DFT results

cubic CoSrO3 / DFT (r2SCAN) / maximum local moment m_max 2.20 μ_B / magnetisation μ0M 0.61 T / unsigned degree of spin polarisation at EF 63 % / FM stabilisation energy against the most favourable competing order 35 meV per magnetic atom; vs observed: ordered moment 2.1 μB (cubic perovskite, polycrystal, for Co, electrochemical synthesis), saturation moment per atom 0.5 μB (cubic perovskite)
LaCu2O4 [Pmmm] / r2SCAN+U / maximum local moment m_max 0.64 μ_B / magnetisation μ0M 0.00 T / FM stabilisation energy against the most favourable competing order -4 meV per magnetic atom
CoZn3 [P63/mmc] / DFT (r2SCAN) / maximum local moment m_max 1.50 μ_B / magnetisation μ0M 0.00 T / unsigned degree of spin polarisation at EF 0.00 % / FM stabilisation energy against the most favourable competing order -67 meV per magnetic atom
TiV2O6 [P21] / r2SCAN+U (remark: the magnetic order is undecided) / maximum local moment m_max 0.82 μ_B / magnetisation μ0M 0.26 T / FM stabilisation energy against the most favourable competing order 0.0 meV per magnetic atom